cubic RbCdCl3 in Pm-3m was studied in DFT-r2SCAN, where its volume equals 28 Å³ per atom. Experiment gives RbCdCl3 (Pnma) a volume of 26.90 Å³/atom (diffraction). Within DFT-r2SCAN, Cs2PtBrCl3 in Amm2 is found to have a volume of 38 Å³ per atom. Cs3Mo2Cl9 in R3m was studied in r2SCAN+U, where its magnetization M equals 0.0 μ_B/atom. Within DFT-r2SCAN, Nb3Ni12Rh8B6 in Fm-3m is found to have a formation enthalpy of -0.4 eV per atom.